DFT results

trigonal MgNi2P2Y (space group #164) / DFT-PBEsol / computed band-gap energy: 0.00 eV
CdZn2S2Se (space group Imm2) / DFT (r2SCAN) / computed band-gap energy: 1.74 eV
trigonal MgS6Zn5 (space group #156) / GLLB-SC / computed band-gap energy: 3.79 eV
Mg2Zr3In3 (space group C222) / hybrid DFT (HSE06) / computed band-gap energy: 0.00 eV
CaZn2O3 (space group Immm) / r2SCAN+D3(BJ) / computed band-gap energy: 1.78 eV
rhombohedral Ag2As3CuSr3 (space group #155) / r2SCAN+D4 / computed band-gap energy: 0.00 eV
Li2Ba2ZrSe3S2 (space group C2/m) / DFT-PBEsol / computed band-gap energy: 0.51 eV
InAlAsSb (space group Pmm2) / optB86b-vdW / computed band-gap energy: 0.15 eV
tetragonal In3LiP2Se2 (space group #115) / hybrid DFT (HSE06) / computed band-gap energy: 1.76 eV
trigonal BiCdF6Rb (space group #149) / r2SCANh / computed band-gap energy: 5.82 eV
cubic ordered Sr0.5Ca0.5Sc2O4 (space group #216), (110) plane strained biaxially by +2.25%, remaining dimensions unchanged / DFT (r2SCAN) / computed band-gap energy: 4.10 eV
defect stannite cadmium indium telluride / DD-RSH-CAM / computed band-gap energy: 1.48 eV [measured: CdIn2Te4 (I-4): band gap 1.27 eV (optical absorption)]
orthorhombic BeHgMgS3 (space group #44) / hybrid DFT (HSE06) / computed band-gap energy: 2.57 eV
orthorhombic NO2SrV (space group #46), at the lattice parameters of SrNbNO2 / hybrid DFT (HSE06) / computed band-gap energy: 2.80 eV
NiAs-type CuSn, under biaxial strain of +2% in the (0001) plane / hybrid DFT (HSE06) / computed band-gap energy: 0.00 eV
trigonal AlC2Ta2Zr3 (space group #156) / hybrid DFT (HSE06) / computed band-gap energy: 0.00 eV